Computed values

cubic BaF2 (Fm-3m)
functional: BEEF-vdW
volume: 21.0 Å3/atom
expt.: volume = 19.86 Å³/atom (diffraction)

Ag5IO6 (R-3c)
functional: BLYP
lattice parameter a: 6.163 angstrom
lattice parameter c: 33.222 angstrom
expt.: a = 5.937, c = 32.147 Å (diffraction)

KVO3 (Pbcm)
functional: PBEsol
formation enthalpy: -2.38 eV per atom
expt.: formation enthalpy = -1170 kJ/mol (orthorhombic)

C15 HfCo2
functional: vdW-DF2
formation enthalpy: -0.35 eV per atom
expt.: formation enthalpy = -118.2 kJ/mol, or -0.4084 eV/atom (298 K, direct synthesis calorimetry)

Sm4GaSbS9 (Aea2)
functional: LDA
formation enthalpy: -1.63 eV per atom

Bi2MoO6 (P21/c)
functional: r2SCAN
cohesive energy: 4.76 eV per atom

GdPt (Pnma)
functional: PBEsol
lattice parameter a: 7.047 angstrom
unit-cell parameter b: 4.470 angstrom
lattice parameter c: 5.557 angstrom
expt.: a = 7.164, b = 4.458, c = 5.574 Å (diffraction, on the paper's own axes)

KF (Fm-3m)
functional: LDA
speed of sound for longitudinal waves: 5.06 km/s
transverse acoustic velocity: 2.75 km/s
Debye temperature θD: 344 K
expt.: longitudinal speed of sound = 4.64 km/s (at 298 K), transverse speed of sound = 2.587 km/s (298 K), Debye temperature = 336 K (cubic)